First-principles data

At the r2SCAN+D3(BJ) level, 2Ha-tantalum diselenide (-1.2% uniaxial strain parallel to [1$\bar{1}$00]) shows a volume of 22 Å³ per atom. Experiment gives unstrained TaSe2 (P63/mmc) a volume of 21.58 Å³/atom (diffraction).
According to rVV10, O4 Sb2 Sr3 Te2 (No. 166) has a volume of 22 Å³ per atom.
According to SevenNet-0 (machine-learned potential), F3 Ga4 N3 (No. 8) has a volume of 12 Å³ per atom.
At the SevenNet-l3i5 (machine-learned potential) level, LaAuCu2 (Cmcm) shows a volume of 20 Å³ per atom.
According to r²SCAN, MoB-type tungsten monoboride (P = 10 GPa) has a volume of 10 Å³ per atom. In experiments on WB (I41/amd) at ambient pressure, the volume is 10.27 Å³/atom (diffraction).
According to PBEsol, Fe1 Li1 S2 (No. 122) has a volume of 19 Å³ per atom.
At the PET-MAD-S 1.6 (machine-learned potential) level, SrIr2P2 (I4/mmm) shows a volume of 19 Å³ per atom.
At the MACE-MPA-0 (machine-learned potential) level, Cu1 Ge2 Mn1 Sr1 (No. 119) shows a volume of 20 Å³ per atom.
According to SG4, TlNO$_{2}$ (thallium nitrite) (No. 152) ((0001)-plane biaxial strain: +1.2%) has a volume of 17 Å³ per atom.
According to r²SCAN, AgGaS2 (R3m) has a volume of 19 Å³ per atom. Experiment gives AgGaS2 (I-42d) a volume of 21.30 Å³/atom (diffraction).
At the PBEsol level, Si4CSn3 (Cm) (at 1.5 GPa) shows a volume of 21 Å³ per atom.
At the r2SCAN+SOC level, In2Ga2AsSb3 (R-3m) (-2.25% uniaxial strain along [0001]) shows a volume of 25 Å³ per atom.
According to PBEsol, S1 Sb1 Sc1 (No. 129) has a volume of 21 Å³ per atom.
According to r²SCAN, LaScO$_{3}$ (lanthanum scandate) (No. 167) has a volume of 13 Å³ per atom. Experimentally, LaScO3 (Pnma) has a volume of 13.31 Å³/atom (diffraction).
At the PBEsol level, hexagonal tricobalt nitride ((0001)-layered antiferromagnetic order) shows a volume of 9 Å³ per atom.
According to r²SCAN, Hf1 Nb2 P1 (No. 63) ((001)-plane biaxial strain: +1.5%) has a volume of 18 Å³ per atom.
According to r²SCAN, Cu1 Os4 V5 (No. 123) has a volume of 13 Å³ per atom.
According to PET-OMAD-S (machine-learned potential), NaAgZnSnS4 (I-4) (+3% biaxial strain in the (100) plane) has a volume of 23 Å³ per atom.
At the BEEF-vdW level, Bi1 Cu1 Sn1 (No. 107) shows a volume of 25 Å³ per atom.
At the MACE-MPA-0 (machine-learned potential) level, Ge1 Mg1 N4 Sc2 (No. 121) shows a volume of 14 Å³ per atom.
According to PBEsol, Ag1 B1 Ga1 K1 O4 (No. 82) has a volume of 12 Å³ per atom.
According to rMS-RPBEl, Ag1 Mn1 S2 (No. 194) has a volume of 18 Å³ per atom.
According to PBEsol, Au4SnGeSb2 (Imma) (Imma order with 46% unlike pairs) has a volume of 22 Å³ per atom.
According to PET-OMat-S (machine-learned potential), Ag2 Ga1 Y4 Zn1 (No. 166) has a volume of 24 Å³ per atom.
According to PBEsol, Co2 Ga3 Mn1 (No. 123) has a volume of 12 Å³ per atom.
According to rSCAN, Hf2CSe (P63/mmc) has a volume of 16 Å³ per atom.
At the r²SCAN level, Hf5 Rh1 Ru4 (No. 123) shows a volume of 17 Å³ per atom.
At the PET-MAD-S 1.6 (machine-learned potential) level, Ta2Nb5 (I4/mmm) (+2% biaxial strain in the (001) plane) shows a volume of 18 Å³ per atom.
At the r2SCAN+D3(BJ) level, COS (carbonyl sulfide) (No. 160) shows a volume of 21 Å³ per atom.
According to r2SCAN+rVV10, O1-nickel dioxide has a volume of 10 Å³ per atom.
At the BEEF-vdW level, Mg$_{2}$Si (magnesium silicide) (No. 62) (+1.6% uniaxial strain parallel to [001]) shows a volume of 20 Å³ per atom. Experimentally, unstrained Mg2Si (Fm-3m) has a volume of 21.22 Å³/atom (diffraction).
According to TM, Hf2 N4 Zr3 (No. 164) (P = 12 GPa) has a volume of 12 Å³ per atom.